First-principles data

At the LDA level, the Fe-Pt-Ni compound Fe2PtNi (space group P3m1, no. 156) shows a net magnetic moment of 1.55 μB per atom.
At the rev-vdW-DF2 level, MoTeO6 (space group Pmn21, no. 31) (-1% biaxial strain parallel to (010)) shows a lattice constant a of 3.742 Å, a lattice constant b of 13.70 Å, a lattice constant c of 3.770 Å, a density of 5.493 g/cm³, a mean distance to the nearest neighbour of 1.840 Å and a shortest distance from O to its first shell of neighbours of 1.684 Å.
According to PBE+U, gadolinium zinc gallium sulfide (Gd3ZnGaS7) (space group P63, no. 173) has a formation energy of -1.81 eV per atom.
According to PBE, sodium iridium oxide (Na4IrO4) (space group I4/m, no. 87) (-1.2% strain applied along the [110] axis) has a largest spin moment on one atom of 1.624 μB, an energy relative to the unstrained cell of 0.495 meV/atom and a uniaxial stress, positive in tension of -0.800 GPa.
At the MS2 level, Ca2SnGeF8 (space group P4mm, no. 99) (lattice parameters set to Sr2SnGeF8 values) shows a mean electron effective mass of 0.81 electron masses.
According to r2SCAN, ZnCd2Hg3S3Te3 (space group Cm, no. 8) (-0.5% biaxial strain parallel to (001)) has a calculated band gap of 0.00 eV.
At the LDA level, the Fe-Co-Ni compound Fe2CoNi (space group P4/mmm, no. 123) shows a lattice constant a of 2.849 Å, a lattice constant c of 5.212 Å, a density of 9.004 g/cm³, a mean distance to the nearest neighbour of 2.398 Å, a shortest distance from Fe to its first shell of neighbours of 2.397 Å and a longest distance from Fe to its first shell of neighbours of 2.849 Å.
At the vdW-DF-cx level, a freestanding sheet of tungsten rhenium sulfide (WReS4) shows a work function of 4.42 eV.
According to HSE06, scandium indium gallium nitride (ScIn2GaN4) (space group Cm, no. 8) (-0.5% biaxial strain parallel to (001)) has a calculated band gap of 2.10 eV.
According to PBE, ordered Ge0.75Si0.25O2 (space group C2, no. 5) (under biaxial strain of +1.6% in the (010) plane, other dimensions fixed) has a mean distance to the nearest neighbour of 1.709 Å, a shortest distance from Si to its first shell of neighbours of 1.635 Å and a longest distance from Si to its first shell of neighbours of 1.638 Å.
According to WC, lead titanium oxide (PbTiO3) (space group P4mm, no. 99) (+1.2% biaxial strain parallel to (100)) has an energy relative to the unstrained cell of 2.036 meV/atom and a mean in-plane stress, positive in tension of 2.178 GPa.
According to SevenNet-l3i5 (machine-learned potential), β-brass (CuZn) (space group Pm-3m, no. 221) has a formation energy of -0.09 eV per atom. Measurements on it find a formation enthalpy of -23.9 kJ/mol, or -0.124 eV/atom.
According to r2SCAN, yttrium osmium aluminum silicide (YOs3AlSi) (space group P63/mmc, no. 194) has a density of states within about 0.4 eV of the Fermi level of 0.866 states/eV per atom.
At the PBE level, Pb2AlNbO6 (space group P4/mmm) (+1% biaxial strain in the (100) plane) shows a lattice constant c of 7.970 Å, a density of 8.248 g/cm³, a mean distance to the nearest neighbour of 2.114 Å, a shortest distance from Nb to its first shell of neighbours of 1.978 Å, a longest distance from Nb to its first shell of neighbours of 2.012 Å and a strain normal to the (100) plane of -0.691 %.
At the MACE-MPA-0 (machine-learned potential) level, scandium gallium aluminum nitride (Sc2GaAl3N6) (space group Cm, no. 8) (-0.5% strain applied along the [100] axis) shows a volume of 9.8 Å³ per atom.
According to PBEsol, TiSi2O6 (space group C222, no. 21) (external pressure of 6 GPa) has a lowest optical phonon at the zone centre (negative if imaginary) of -126.0 cm⁻¹.
According to MACE-MPA-0 (machine-learned potential), La2FeAlO6 (space group P4/mmm) has a volume of 11.7 Å³ per atom.
According to r2SCAN, barium lead tin oxide (BaPbSn2O6) (space group Amm2, no. 38) has a lattice constant a of 8.222 Å, a lattice constant b of 5.813 Å, a lattice constant c of 5.845 Å, a density of 8.060 g/cm³, a mean distance to the nearest neighbour of 2.169 Å and a shortest distance from Pb to its first shell of neighbours of 2.441 Å.
According to MACE-MPA-0 (machine-learned potential), ScBN2 (space group P4/mmm, no. 123) has a formation energy of 0.00 eV per atom.
According to PBE, LiCoPO4 (space group R-3, no. 148) has a calculated band gap of 0.91 eV. Experimentally, LiCoPO4 (Pnma) has an optical gap of 4.6 eV (powder, main absorption edge in diffuse reflectance).
At the PBE level, PbTiO2S (space group P4mm, no. 99) (remark: without LO-TO splitting) shows a highest zone-center phonon frequency of 444 cm⁻¹.
At the PBEsol level, NiAg2Cu4 (space group I4mm) (at 16 GPa) shows a density of states within about 0.2 eV of the Fermi level of 0.325 states/eV per atom.
According to PBEsol, the Pd-Au-Ag-In compound Pd4Au3Ag2In3 (space group P-3m1, no. 164) (external pressure of 12 GPa) has a density of states within about 0.4 eV of the Fermi level of 0.313 states/eV per atom.
At the PET-OMat-S (machine-learned potential) level, indium gallium aluminum nitride (In2GaAlN4) (space group I-4, no. 82) shows a formation energy of -0.45 eV per atom.